First-principles data

When Ti2NiAl3 (space group P6_3/mmc, hexagonal) is calculated with DFT (PBE), the volume is 15 Å³/atom. We ran DFT (r2SCAN) on Li3V3O8 (space group C2, monoclinic) and found that its volume is 10 Å³/atom. We ran DFT (r2SCAN) on Zr3Ni4As4 (space group I-42m, tetragonal) and found that its volume is 17 Å³/atom. When BaZnO2 (space group I-42d) is calculated with HSEsol, the volume is 15 Å³/atom. Measurements on BaZnO2 (P3121) find a volume of 17.00 Å³/atom (diffraction). We ran r2SCAN+rVV10 on Cs2RbTe2 (space group R-3m, rhombohedral) and found that its volume is 48 Å³/atom. When TlYTe2 (space group P-3m1) is calculated with r2SCAN+rVV10, the volume is 35 Å³/atom. We ran DFT (r2SCAN) on U2N2Se (space group I4/mmm, tetragonal) and found that its volume is 18 Å³/atom. We ran DFT (r2SCAN) on Mn2Co5Sb (space group R-3m, rhombohedral) and found that its volume is 13 Å³/atom. We ran r2SCAN+rVV10 on TlCaI3 (space group Pm-3m, cubic) and found that its volume is 44 Å³/atom. We ran DFT (r2SCAN) on lithium aluminum sulfate (LiAl(SO4)2) (space group P-4, tetragonal) and found that its volume is 15 Å³/atom. We ran DFT (PBE) on Ti2RuSn (space group F-43m) and found that its volume is 17 Å³/atom. When NaLuSn (space group Pnma) is calculated with DFT (r2SCAN), the volume is 30 Å³/atom.